{"compound": "ordered Ba0.5Ca0.5TiO3", "space_group": "Fm-3m", "method": "DFT (PBE)", "volume [Å3/atom]": 12.4}
{"compound": "TeSO6", "space_group": "I4/mmm", "system": "at a pressure of 7.5 GPa", "method": "DFT (PBE)", "volume [Å3/atom]": 13.2}
{"compound": "Sn3ZnO4", "space_group": "R3m", "method": "DFT-LDA", "volume [Å3/atom]": 16.2}
{"compound": "Mg2Pb", "space_group": "Fm-3m", "experiment": "volume 26.62 Å³/atom (diffraction)", "method": "DFT (PBE)", "volume [Å3/atom]": 27.9}
{"compound": "ordered Zn0.75Cd0.25Te", "space_group": "P6_3mc", "method": "r2SCAN meta-GGA", "volume [Å3/atom]": 30.2}
{"compound": "AlLaBaO4", "space_group": "I4mm", "method": "DFT (PBE)", "volume [Å3/atom]": 13.9}
{"compound": "NbP (niobium phosphide)", "space_group": "I4_1md", "system": "uniaxially strained by -2% along [001]", "method": "PET-OMat-S+D3(BJ) (machine-learned potential)", "volume [Å3/atom]": 15.4}
{"compound": "ordered CuGa0.5In0.5Se2", "space_group": "I-4", "system": "ε_biax = -1.2% in the (001) plane", "method": "PET-OMat-S (machine-learned potential)", "volume [Å3/atom]": 23.7}
{"compound": "KY2AgO4", "space_group": "C2/m", "method": "PET-MAD-S 1.6 (machine-learned potential)", "volume [Å3/atom]": 15.1}
{"compound": "B6N5Sb", "space_group": "Amm2", "method": "r2SCAN+D3(BJ)", "volume [Å3/atom]": 10.6}
{"compound": "VAlLiP3", "space_group": "Ama2", "method": "DFT (PBEsol)", "volume [Å3/atom]": 18.2}
{"compound": "VCoTl2F7", "space_group": "Imma", "method": "PBE+U", "volume [Å3/atom]": 16.3}
{"compound": "NiPdLaGe2", "space_group": "P4/nmm", "method": "DFT (PBE)", "volume [Å3/atom]": 18.7}
{"compound": "ZrCu", "space_group": "Pm-3m", "system": "uniaxially strained by -0.5% along [110]", "method": "DFT (PBEsol)", "volume [Å3/atom]": 16.8}
{"compound": "zincblende gallium arsenide", "experiment": "volume 22.59 Å³/atom (diffraction)", "method": "r2SCAN meta-GGA", "volume [Å3/atom]": 22.7}
{"compound": "BaSrHgAs2", "space_group": "P3m1", "system": "+3% uniaxial strain along [1-100]", "method": "DFT (PBEsol)", "volume [Å3/atom]": 30.0}